Q: What does r²SCAN give for Sr2CoMnSi2O10 [P21/c]?
A: The average volume per atom is 11.6 Å³/atom.

Q: What does r²SCAN+U give for Mn3(PO4)2 [P21/c]?
A: The average volume per atom is 12.1 Å³/atom.
In the lab, Mn3(PO4)2 (P21/c) shows a volume of 12.00 Å³/atom (diffraction).

Q: What does rev-vdW-DF2 give for CsTe2Zr3 [P4/nmm, tetragonal]?
A: The average volume per atom is 32.4 Å³/atom.

Task: estimate the r²SCAN result for RbSr2GdSn12O16 [P3].
Answer: average volume per atom 18.8 Å³/atom

Q: What does r²SCAN+rVV10 give for CaF2Ga2S5Sr2 [I-4m2, tetragonal]?
A: The average volume per atom is 21.2 Å³/atom.

Task: estimate the r²SCAN+rVV10 result for Bi3CsSnTi6 [C2/m, monoclinic].
Answer: average volume per atom 24.1 Å³/atom

Task: estimate the r²SCAN result for BIr36Zn36 [P3m1, trigonal].
Answer: average volume per atom 13.8 Å³/atom

Task: estimate the r²SCAN result for Ca2O12Zr5 [P-1, triclinic].
Answer: average volume per atom 12.7 Å³/atom

Task: estimate the r²SCAN result for LaTe2Tl [R-3m, rhombohedral].
Answer: average volume per atom 38.3 Å³/atom

Q: What does r²SCAN give for Cr8Se13 [P3, trigonal]?
A: The average volume per atom is 20.3 Å³/atom.

Task: estimate the r²SCAN result for AlScZr2 [P4/mmm, tetragonal].
Answer: average volume per atom 21.0 Å³/atom

Task: estimate the r²SCAN+rVV10 result for Cd3Pd2 [C2/m, monoclinic].
Answer: average volume per atom 17.3 Å³/atom

Q: What does r²SCAN give for BiCsO5S [P-1, triclinic]?
A: The average volume per atom is 18.1 Å³/atom.

Q: What does r²SCAN give for MoO6Te [P-1, triclinic]?
A: The average volume per atom is 12.1 Å³/atom.

Task: estimate the r²SCAN result for FGeSSr [R-3m, rhombohedral].
Answer: average volume per atom 22.5 Å³/atom

Task: estimate the r²SCAN result for CeRbSe4Sn [P4/nbm, tetragonal].
Answer: average volume per atom 32.5 Å³/atom